Formula	Symmetry	System	Method	Remark	Result	lab value
IrPt2PdSi4	Pm	-1.6% uniaxial strain along [001]	LDA	-	DOS within ~0.2 eV of E_F 0.235 states/eV per atom	-
TiSe	Pnma, orthorhombic	uniaxial strain ∥ [001]: +1.6%, transverse dimensions constant	PBEsol	-	DOS within ~0.2 eV of E_F 0.554 states/eV per atom; strain energy per atom 2.233 meV per atom; uniaxial stress σ (positive in tension) 2.855 GPa	-
Co2Pt4AuCu	P4mm, tetragonal	-	HSE12	-	DOS within ~0.2 eV of E_F 0.284 states/eV per atom; spin polarisation near the Fermi level -17.89 %; largest single-site spin moment (m_max) 2.501 μ_B	-
VAu	P21/m, monoclinic	-	HSE06	doubtful	DOS within ~0.2 eV of E_F 0.511 states/eV per atom; mean carrier speed at the Fermi energy 5.860 10⁵ m/s	-
In2Zr2Se3S3	Pm, monoclinic	-	r2SCAN	-	DOS within ~0.2 eV of E_F 0.506 states/eV per atom; Hill shear modulus 18.45 GPa; E_Hill 44.74 GPa; Voigt-Reuss-Hill Poisson ratio ν_VRH 0.213; longitudinal sound speed in the polycrystalline material 3.174 km/s; transverse wave speed c_T in a polycrystalline solid 1.917 km/s	-
UNi2In	Fm-3m, cubic	under biaxial strain of +3.6% in the (001) plane, other dimensions fixed	r2SCAN	-	DOS within ~0.2 eV of E_F 1.539 states/eV per atom; mean carrier speed at the Fermi energy 1.780 10⁵ m/s; strain energy per atom 41.51 meV per atom; mean in-plane normal stress in the tension-positive convention 10.17 GPa	-
LaCoSn6	P4/mmm	-	LDA	-	DOS within ~0.2 eV of E_F 0.891 states/eV per atom	-
Hf4PtPd	P4/mmm	-1.5% biaxial strain in the (001) plane	PBEsol	-	DOS within ~0.2 eV of E_F 0.561 states/eV per atom; strain energy per atom 4.820 meV per atom; mean in-plane normal stress in the tension-positive convention -2.591 GPa	-
TiAl3-type Pd3In	-	uniaxial strain ∥ [100]: -1.5%	r2SCAN	-	DOS within ~0.2 eV of E_F 0.400 states/eV per atom; mean carrier speed at the Fermi energy 6.626 10⁵ m/s; strain energy per atom 1.134 meV per atom; uniaxial stress σ (positive in tension) -1.393 GPa	-
MgLaNi2Ga2	P-3m1	+2.4% biaxial strain in the (0001) plane, other dimensions held	LDA	-	DOS within ~0.2 eV of E_F 0.633 states/eV per atom; strain energy per atom 14.58 meV per atom; mean in-plane normal stress in the tension-positive convention 5.577 GPa	-
Cd5S2SeTe2	R-3m, rhombohedral	-	r2SCAN	-	DOS within ~0.2 eV of E_F 0.172 states/eV per atom	-
Y2AuIr	Fm-3m	-	HSE06	-	DOS within ~0.2 eV of E_F 0.408 states/eV per atom; mean carrier speed at the Fermi energy 8.696 10⁵ m/s	-
V6CrGe	Pm-3, cubic	under 3 GPa	rev-vdW-DF2	-	DOS within ~0.2 eV of E_F 0.842 states/eV per atom	-
Re4Fe2PtPd3	P4mm, tetragonal	-	HSE06	-	DOS within ~0.2 eV of E_F 0.568 states/eV per atom; spin polarisation near the Fermi level 14.10 %; largest single-site spin moment (m_max) 3.084 μ_B	-
Ti	P6/mmm	+0.5% uniaxial strain along [0001]	HSE06	doubtful: the average over energy may be far from the value at the Fermi level itself, and can even change the other way	DOS within ~0.2 eV of E_F 0.476 states/eV per atom	-
Ru2AgCu3	Amm2, orthorhombic	uniaxial strain ∥ [001]: +1.5%	HISS	-	DOS within ~0.2 eV of E_F 0.491 states/eV per atom; strain energy per atom 1.405 meV per atom; uniaxial stress σ (positive in tension) 2.145 GPa	-
Ti2Cu3	P4/nmm, tetragonal	+3.6% (001) biaxial strain	HSE06	-	DOS within ~0.2 eV of E_F 0.306 states/eV per atom; spin polarisation near the Fermi level -3.28 %; largest single-site spin moment (m_max) 0.441 μ_B; strain energy per atom 23.58 meV per atom; mean in-plane normal stress in the tension-positive convention 7.432 GPa	-
Fe3Ge	Pm-3n, cubic	-	PBEsol	-	DOS within ~0.2 eV of E_F 0.723 states/eV per atom; spin polarisation near the Fermi level -16.54 %; largest single-site spin moment (m_max) 2.295 μ_B	Fe3Ge (Pm-3m): ordered moment 2.2 μB (for Fe, magnetization and Mossbauer spectroscopy)
Sc4SbTe4	C2/m, monoclinic	uniaxial strain ∥ [001]: -1%	r2SCAN+SOC	-	DOS within ~0.2 eV of E_F 0.323 states/eV per atom	-
Cu2SnGeO6	Pmm2, orthorhombic	under biaxial strain of -1.5% in the (001) plane, other dimensions fixed	rev-vdW-DF2	-	DOS within ~0.2 eV of E_F 0.479 states/eV per atom; strain energy per atom 4.343 meV per atom; mean in-plane normal stress in the tension-positive convention -3.348 GPa	-
CdHg2ZnTe4	R3m, rhombohedral	at the lattice parameters of PbHg2ZnTe4	PBEsol	-	DOS within ~0.2 eV of E_F 0.511 states/eV per atom	-
NbRu5Al4	P4/mmm	at 1.5 GPa	r2SCAN	-	DOS within ~0.2 eV of E_F 0.578 states/eV per atom	-
NiPdTi2	Pm, monoclinic	-	rMS-RPBEl	-	DOS within ~0.2 eV of E_F 1.011 states/eV per atom; mean carrier speed at the Fermi energy 2.678 10⁵ m/s	-
MnNi5Fe2	I4/mmm, tetragonal	-	BEEF-vdW	-	DOS within ~0.2 eV of E_F 0.700 states/eV per atom; spin polarisation near the Fermi level -31.67 %; largest single-site spin moment (m_max) 3.258 μ_B	-